DFT results

r²SCAN run on ytterbium trialuminide (YbAl3) in Pm-3m finished: unscreened Drude ħω_p = 4.33 eV, lowest plasmon energy = 15.19 eV, percentage of solar radiation absorbed by an opaque slab = 37 %, luminous transmittance of a 10 nm thick film = 13 %, mean interband ε″ (800–2500 nm) = 44
r²SCAN + SOC run on Cr2NiIr in P4/mmm finished: anisotropy constant K = -6.58 MJ/m³, magnetocrystalline anisotropy (MCA) = -1.0 meV per magnetic atom
HSE run on Cs3TeF8 in I-42m finished: calculated direct gap Eg^dir = 1.51 eV, calculated SOC-corrected band gap = 1.42 eV
r²SCAN+rVV10 run on C10H14Cl2CoN2O2 in P-1 finished: conduction-band density-of-states effective mass = 18 m_0, NC (300 K) = 1.9e+21 cm⁻³, separation between the lowest conduction band and the next one of the same spin = 1.08 eV, hole effective mass mp* = 45 m_0, DOS effective mass m*_DOS (holes) = 14 m_0, valence-band effective DOS at 300 K = 1.4e+21 cm⁻³
r²SCAN+rVV10 run on CsTl2InCl6 in R-3 finished: conduction-band effective mass parallel to the ab plane = 2.9 m_0, electron mass parallel to the c-axis = 6.3 m_0
HSE run on Cs2PbCrCl6 in I4/m finished: magnitude of the largest Cr magnetic moment within atomic spheres = 3.46 Bohr magnetons
r²SCAN run on Ba3Pt2O9 in R-3c finished: magnetisation μ0M = 0.23 T, spin polarization at EF = -100 %
r²SCAN run on Hf3ZrRh4 in R-3m finished: mean interband ε″ (800–2500 nm) = 51
r²SCAN+rVV10 run on C22H24O16Pr2 in P-1 finished: number of 5d electrons per praseodymium atom in filled states = 1.1, barycentre of the filled part of the Pr 5d band referenced to the valence band edge Ev = -3.73 eV, number of 1s electrons per hydrogen atom in filled states = 0.6, barycentre of the filled part of the H 1s band referenced to the valence band edge Ev = -5.31 eV, number of 2p electrons per carbon atom in filled states = 2.6, barycentre of the filled part of the C 2p band referenced to the valence band edge Ev = -4.48 eV
r²SCAN run on Fe3Ni3Pd2 in Pmmm finished: EFG Vzz (Pd) = 0.12 ×10²¹ V/m², palladium electric field gradient (EFG) asymmetry parameter = 0.82, Pd quadrupolar coupling constant CQ (absolute value) = 1.93 MHz, highest Pd NQR frequency = 0.525 MHz
r²SCAN run on CuAu3GaAl in P21/m finished: ωp = 5.90 eV, RMS Fermi velocity = 9.60 ×10⁵ m/s, interconnect figure of merit ρλ = 14.3 ×10⁻¹⁶ Ω m², lowest plasma frequency ωp = 5.38 eV, max. plasma freq. = 6.24 eV, resistivity–mean free path product along the best axis = 12.6 ×10⁻¹⁶ Ω m²
r²SCAN run on SrScS2F in P4/mmm finished: EFG Vzz (F) = 4.85 ×10²¹ V/m², fluorine electric field gradient (EFG) asymmetry parameter = 0.00
r²SCAN run on MgInAlS4 in Imma finished: hole eff. mass (c direction) = 0.73 m_0, a-axis hole effective mass = 0.88 m_0, hole eff. mass (b direction) = 1.7 m_0
r²SCAN + SOC run on WMoS4 in Cmm2 finished: r2SCAN band gap with spin-orbit coupling = 1.04 eV; vs expt.: WMoS4 (alloy, P63/mmc): band gap 1.4 eV (photoluminescence at ambient conditions)
HSE run on BaAg2S2 in I4/mmm finished: calculated band-gap energy = 1.92 eV
r²SCAN run on ZrCo4Ga3 in R-3m finished: magnetic moment = 0.00 μ_B/atom